With DFT-PBEsol, we obtain for rock-salt RbF a ν$_H$ of 0.286, a longitudinal acoustic velocity (polycrystalline average) of 3.502 km/s, a transverse sound velocity v$_t$ of the polycrystalline aggregate of 1.917 km/s and a Debye characteristic temperature from elastic data of 226.9 K. In experiments on it, the Poisson's ratio is 0.303 (rock salt, single crystal, 300 K, Hill average from single-crystal constants, ultrasonic pulse), the longitudinal speed of sound is 3.416 km/s (rock salt, 295 K, Hill average of single-crystal constants, ultrasonic pulse), the transverse speed of sound is 1.82 km/s (rock salt, polycrystal) and the Debye temperature is 222 K (rocksalt, from elastic constants, zero-temperature value from experimental elastic constants).
With DFT-PBEsol, we obtain for half-Heusler NbRuSb a ν$_H$ of 0.330, a longitudinal acoustic velocity (polycrystalline average) of 5.549 km/s, a transverse sound velocity v$_t$ of the polycrystalline aggregate of 2.793 km/s and a Debye characteristic temperature from elastic data of 348.8 K.
Calculations on fluorite CdF$_2$ (Fm-3m) with DFT-PBEsol yield a ν$_H$ of 0.368, a longitudinal acoustic velocity (polycrystalline average) of 4.888 km/s, a transverse sound velocity v$_t$ of the polycrystalline aggregate of 2.233 km/s and a Debye characteristic temperature from elastic data of 317.9 K. Experiment gives it a Poisson's ratio of 0.358 (fluorite, 295 K, Hill average of single-crystal constants, ultrasonic pulse), a longitudinal speed of sound of 4.838 km/s (fluorite, 295 K, Hill average of single-crystal constants, ultrasonic pulse), a transverse speed of sound of 2.26 km/s (fluorite, 295 K, Hill average of single-crystal constants, ultrasonic pulse) and a Debye temperature of 328 K.
Calculations on Sr (Fm-3m) with DFT-r2SCAN (remark: doubtful) yield a ν$_H$ of 0.290. Measurements on it find a Poisson's ratio of 0.28 (fcc, polycrystal, derived from measured elastic moduli).
With DFT-PBEsol, we obtain for B1 SrSe (uniaxial strain ∥ [001]: -0.75%) a ν$_H$ of 0.238, a longitudinal acoustic velocity (polycrystalline average) of 4.289 km/s, a transverse sound velocity v$_t$ of the polycrystalline aggregate of 2.514 km/s and a Debye characteristic temperature from elastic data of 268.4 K.
Calculations on TaMoN$_2$ (Pmm2) with DFT-PBEsol yield a ν$_H$ of 0.264, a longitudinal acoustic velocity (polycrystalline average) of 7.202 km/s, a transverse sound velocity v$_t$ of the polycrystalline aggregate of 4.076 km/s and a Debye characteristic temperature from elastic data of 620.9 K.
Calculations on B1 NaCl with DFT-PBE yield a ν$_H$ of 0.250, a longitudinal acoustic velocity (polycrystalline average) of 4.520 km/s, a transverse sound velocity v$_t$ of the polycrystalline aggregate of 2.610 km/s and a Debye characteristic temperature from elastic data of 302.6 K. Experimentally, NaCl (Fm-3m) has a Poisson's ratio of 0.25 (rock salt), a longitudinal speed of sound of 4.6 km/s (halite), a transverse speed of sound of 2.61 km/s (Voigt-Reuss-Hill average of measured elastic constants) and a Debye temperature of 280 K (halite).
With PET-OMAD-S (machine-learned potential), we obtain for zinc-blende GaP (F-43m) a ν$_H$ of 0.259, a longitudinal acoustic velocity (polycrystalline average) of 5.769 km/s, a transverse sound velocity v$_t$ of the polycrystalline aggregate of 3.289 km/s and a Debye characteristic temperature from elastic data of 400.2 K. As measured, it has a Poisson's ratio of 0.244 (isotropic average of measured elastic constants), a longitudinal speed of sound of 6.32 km/s (298 K), a transverse speed of sound of 3.75 km/s and a Debye temperature of 445 K (zincblende).